Simulation summary

HSE06 hybrid DFT gives MgScHfN$_{3}$ (space group Imm2) a theoretical direct band gap of 2.26 eV and a theoretical band-gap energy (incl. SOC) of 1.46 eV. HSE06 hybrid DFT predicts that LiCuZnTe2 (space group P3m1) has a theoretical direct band gap of 1.52 eV, a theoretical band-gap energy (incl. SOC) of 1.28 eV, a density of 5.58 g cm⁻³ and a formation energy with respect to competing phases of 74 meV per atom. r2SCAN+U gives Lu$_{2}$MgNiO$_{6}$ (space group P2$_{1}$/c) a theoretical direct band gap of 2.06 eV. Experimentally, LaGaO3 (Pnma) has a band gap of 4.4 eV (orthorhombic perovskite) and a density of 7.208 g/cm³ (perovskite, from unit-cell volume). HSE06 hybrid DFT predicts that orthorhombic perovskite LaGaO$_{3}$ has a theoretical direct band gap of 5.56 eV, a density of 7.23 g cm⁻³ and a formation energy with respect to competing phases of 14 meV per atom. HSE06 hybrid DFT predicts that CuInZr$_{2}$S$_{6}$ (space group P2$_{1}$/m) has a theoretical direct band gap of 1.69 eV. HSE06 hybrid DFT predicts that GaAl$_{2}$Te$_{3}$ (space group C2/m) has a theoretical direct band gap of 2.10 eV. r2SCAN+U gives Ni$_{5}$Cr$_{2}$O$_{8}$ (space group Immm) a theoretical direct band gap of 2.17 eV. HSE06 hybrid DFT gives CsRbMo3Tc3Sb3Se3 (space group P21/m) a theoretical direct band gap of 0.35 eV. HSE06 hybrid DFT predicts that Ti(SO$_{4}$)(OH)$_{2}$ (space group P2$_{1}$/c) has a theoretical direct band gap of 5.19 eV. HSE06 hybrid DFT predicts that CrSnSbO6 (space group P42nm) has a theoretical direct band gap of 3.73 eV. HSE06+D3 predicts that K2SeS4 (space group C2/m) has a theoretical direct band gap of 1.65 eV, a theoretical band-gap energy (incl. SOC) of 1.65 eV, a density of 2.57 g cm⁻³ and a formation energy with respect to competing phases of 19 meV per atom. HSE06 hybrid DFT gives CsSnP (space group P63mc) a theoretical direct band gap of 1.03 eV and a theoretical band-gap energy (incl. SOC) of 1.01 eV. HSE06 hybrid DFT predicts that RbAgIn2O4 (space group P63/mmc) has a theoretical direct band gap of 3.11 eV and a theoretical band-gap energy (incl. SOC) of 2.17 eV. HSE06 hybrid DFT predicts that Sr$_{3}$As$_{2}$O$_{6}$ (space group R$\bar{3}$m) has a theoretical direct band gap of 4.57 eV and a theoretical band-gap energy (incl. SOC) of 4.36 eV. Experiment gives CuInTe2 (I-42d) a band gap of 1.06 eV. HSE06 hybrid DFT predicts that CuInTe$_{2}$ (space group P4$_{1}$2$_{1}$2) has a theoretical direct band gap of 1.04 eV. HSE06 hybrid DFT gives Lu$_{2}$ZrO$_{5}$ (space group Cmcm) a theoretical direct band gap of 5.97 eV and a theoretical band-gap energy (incl. SOC) of 5.78 eV. HSE06 hybrid DFT gives GdI$_{3}$ (space group R$\bar{3}$) a theoretical direct band gap of 3.92 eV and a theoretical band-gap energy (incl. SOC) of 3.17 eV. HSE06 hybrid DFT gives CsTiReN$_{4}$ (space group R$\bar{3}$m) a theoretical direct band gap of 2.58 eV. r2SCAN meta-GGA predicts that Sc2HfGeSe6 (space group R-3) has a theoretical direct band gap of 1.55 eV. r2SCAN+U+rVV10 predicts that Cu2V2O7 (space group C2) has a theoretical direct band gap of 2.03 eV. Experiment gives Li2CdGeSe4 (Pna21) a band gap of 2.5 eV (powder, diffuse reflectance). HSE06 hybrid DFT predicts that Li$_{2}$CdGeSe$_{4}$ (space group Pmn2$_{1}$) has a theoretical direct band gap of 2.51 eV and a theoretical band-gap energy (incl. SOC) of 2.40 eV. HSE06 hybrid DFT predicts that Ca$_{2}$Si$_{5}$N$_{8}$ (space group Pmn2$_{1}$) has a theoretical direct band gap of 4.32 eV, a density of 3.12 g cm⁻³ and a formation energy with respect to competing phases of 37 meV per atom. In experiments on SrZnO2 (Pnma), the band gap is 3.95 eV (nanostructure, optical absorption edge). HSEsol gives SrZnO$_{2}$ (space group Pnma) a theoretical direct band gap of 3.92 eV, a density of 5.75 g cm⁻³ and a formation energy with respect to competing phases of -10 meV per atom. HSE06 hybrid DFT predicts that ScAl$_{3}$N$_{4}$ (space group Cm) has a theoretical direct band gap of 5.11 eV.